Simulation summary

Mn2IrCoGe2 (space group #187) | PBEsol | volume: 12.8 Å³/atom
Ge2Bi2Se2Te3 (space group Cm) | PET-MAD-S 1.6 (machine-learned potential) | volume: 31.2 Å³/atom
Fe2Co2PtNi (space group Amm2), +1% biaxial strain in the (001) plane | EAM (force field) | volume: 11.6 Å³/atom
Cu2Sc2S3Se (space group #5), at 1.5 GPa | PET-MAD-S 1.6 (machine-learned potential) | volume: 21.2 Å³/atom
ScMnNi4In2 (space group #166), -1.5% biaxial strain in the (0001) plane | MACE-MPA-0 (machine-learned potential) | volume: 14.5 Å³/atom
4H-ZnSe (space group P63mc), +2.4% biaxial strain in the (0001) plane | SevenNet-0 (machine-learned potential) | volume: 24.4 Å³/atom; vs observed: unstrained ZnSe (F-43m): volume 22.76 Å³/atom (diffraction)
Ga4Al3PAs6 (space group #160), at 1.5 GPa | GFN1-xTB (tight binding) | volume: 22.3 Å³/atom
Na4Br3Cl (space group #221), at 0.5 GPa | PBEsol | volume: 24.6 Å³/atom
Rb2Mg2SbBi (space group #99), +2% uniaxial strain along [001] | PBE | volume: 36.3 Å³/atom
NaZnCoF6 (space group #102) | PBE+U | volume: 12.6 Å³/atom
Ba3N (space group #193), +1% uniaxial strain along [0001] | PET-OMat-S (machine-learned potential) | volume: 46.1 Å³/atom
Cs2PtC2 (space group P-3m1), -1.5% biaxial strain in the (10-10) plane | PBE | volume: 29.4 Å³/atom; vs observed: unstrained Cs2PtC2 (P-3m1): volume 28.71 Å³/atom (diffraction)
SnHgSTe (space group #160) | MACE-MPA-0 (machine-learned potential) | volume: 35.2 Å³/atom
CaCdCo4O8 (space group F-43m), -2% biaxial strain in the (001) plane | PBE | volume: 10.7 Å³/atom
Cd4SSe2Te (space group #6), +1.5% biaxial strain in the (010) plane | PBEsol | volume: 29.0 Å³/atom
NaCl-type SrSe | r2SCAN | volume: 30.9 Å³/atom; vs observed: volume 30.23 Å³/atom (diffraction)